Calculated properties

compound	symmetry	method	volume [Å3/atom]	expt.
BaCu<sub>9</sub>Au<sub>4</sub>	I4/mcm	r²SCAN	15.8	-
SiC	P-3m1	HSE06	10.4	SiC (R3m): volume 10.33 Å³/atom (diffraction)
OsAl<sub>2</sub>	Fddd	HSEsol	13.6	-
Zn<sub>3</sub>(PO<sub>4</sub>)<sub>2</sub> (trizinc bis(orthophosphate))	P-1	HSE06	11.4	Zn3(PO4)2 (C2/c): volume 12.80 Å³/atom (diffraction)
TlGeTaO<sub>5</sub>	Pna2<sub>1</sub>	r²SCAN	15.7	-
Mg<sub>2</sub>NiO<sub>4</sub>	Imma	r2SCAN+U	10.0	-
orthorhombic Sc3ZnB5	#63	r²SCAN	11.1	-
Au<sub>3</sub>Sn<sub>2</sub>	R-3m	r2SCAN+rVV10	21.9	-
RaNbO<sub>3</sub>	Pm-3m	r²SCAN	14.2	-
WTe<sub>2</sub>I	Pmmn	r2SCAN+rVV10	29.7	-
Li<sub>2</sub>H	R-3m	optB86b-vdW	11.6	-
ordered Ga<sub>0.5</sub>Al<sub>0.5</sub>N	Pna2<sub>1</sub>	r2SCAN+rVV10	10.8	-
Ir2Pt4InSn	P4/mmm	PBEsol	15.7	-
ZnGa2SiSb4	I-42m	HSE06+D3	27.0	-
V3Co2PN	P3m1	r²SCAN	11.7	-
Bi<sub>2</sub>FeGaO<sub>6</sub>	R3	r2SCANh	12.3	-
Ta2VWRe4	R-3m	r²SCAN	15.4	-
GaAlSe3	R3m	r2SCAN+rVV10	22.9	-
K<sub>2</sub>ZnV<sub>2</sub>O<sub>7</sub>	P4<sub>2</sub>/mnm	r2SCAN+rVV10	16.1	-
NaPrP<sub>2</sub>S<sub>6</sub>	P2<sub>1</sub>/c	r²SCAN	22.9	volume 22.27 Å³/atom (298 K, diffraction)
PbSn2S5	Pnma	r2SCAN+rVV10	24.7	-
SrPbCu<sub>4</sub>O<sub>4</sub>	P2<sub>1</sub>/c	r2SCAN+U	15.4	-
Li<sub>2</sub>Ni<sub>6</sub>RhH<sub>9</sub>	Immm	r²SCAN	6.5	-
LaRh<sub>4</sub>Sn<sub>3</sub>Sb<sub>9</sub>	R3	r2SCAN+rVV10	23.7	-